Computed values

Ge2SbGaTe5 [P3m1] (-1% biaxial strain parallel to (0001)) was studied in TPSS, where its electronic density of states near the Fermi level (within about 0.2 eV) equals 0.302 states/eV per atom. Ni3Pd [Pm-3m] (same cell size and shape as PdPt3) was studied in r2SCAN (remark: doubtful), where its average v_F equals 2.045 10⁵ m/s. WZ InP was studied in GW (G₀W₀@PBE), where its calculated band gap equals 1.06 eV. In the lab, InP (P63mc) shows a band gap of 1.42 eV (nanostructure, 300 K, photoluminescence). Within PET-OMAD-S (machine-learned potential), Lu4RuAuAg2 [R-3m] is found to have a mean atomic volume of 20.5 Å³ per atom. Ga3P2As [Cc] (-3% biaxial strain parallel to (001)) was studied in PBEsol, where its mean atomic volume equals 19.9 Å³ per atom. Within PET-MAD-S 1.6 (machine-learned potential), Sr3Bi2O8 [R-3m] is found to have a second-order elastic constant C11 of 102.2 GPa, a second-order elastic constant C12 of 45.94 GPa, a second-order elastic constant C13 of 64.70 GPa, a second-order elastic constant C33 of 205.5 GPa and a second-order elastic constant C44 of -163.6 GPa. In3Ga2AlAs6 [P3m1] was studied in PBEsol, where its mean atomic volume equals 25.4 Å³ per atom. GeSi3O8 [P2/m] was studied in rigid-ion Morse (force field), where its mean atomic volume equals 8.6 Å³ per atom. Within LDA, MgZnO2 [P3m1] (+1.5% biaxial strain parallel to (0001), zero out-of-plane strain) is found to have a lowest Γ-point phonon frequency excluding acoustic modes (imaginary reported as negative) of 137.0 cm^-1 and a direction-averaged optical dielectric constant of 3.768. Within PBEsol, Ni3Si [Pm-3m] (at 2.5 GPa) is found to have a calculated band gap of 0.00 eV. When Ni3Si (Pm-3m) at ambient pressure is measured, the band gap is 0 eV (metallic, no gap). LaGaAl2Sb4 [Cm] was studied in PBEsol, where its electronic density of states near the Fermi level (within about 0.2 eV) equals 0.086 states/eV per atom. Within SevenNet-0+D3(BJ) (machine-learned potential), MgGeO3 [R32] is found to have a mean atomic volume of 9.8 Å³ per atom. In experiments on MgGeO3 (C2/c), the volume is 10.88 Å³/atom (293 K, diffraction). WAl5 [P6322] was studied in PBEsol, where its electronic density of states near the Fermi level (within about 0.4 eV) equals 0.181 states/eV per atom. BiGaS3 [R3c] was studied in PBEsol, where its theoretical density equals 5.697 g cm⁻³, its mean distance to the closest neighbouring atom equals 2.448 Å, its a-axis length equals 6.691 Å, its lattice parameter c equals 16.91 Å and its ⟨d_NN⟩ (Ga site, 6-fold coordination) equals 2.495 Å. Within PBE, EuAl2Si2 [P-3m1] (+1% uniaxial strain along [0001]) is found to have an a-axis length of 4.184 Å, a lattice parameter c of 7.072 Å, a theoretical density of 4.059 g cm⁻³, a mean distance to the closest neighbouring atom of 2.628 Å, a shortest Al–neighbor distance in the first coordination shell of 2.520 Å and a distance from Al to its farthest first-shell neighbor of 2.595 Å. As measured, unstrained EuAl2Si2 (P-3m1) has a = 4.18, c = 7.252 Å (295 K, powder X-ray diffraction). Within LDA, Mg4NSbCl2 [I-4m2] is found to have a mean atomic volume of 19.2 Å³ per atom.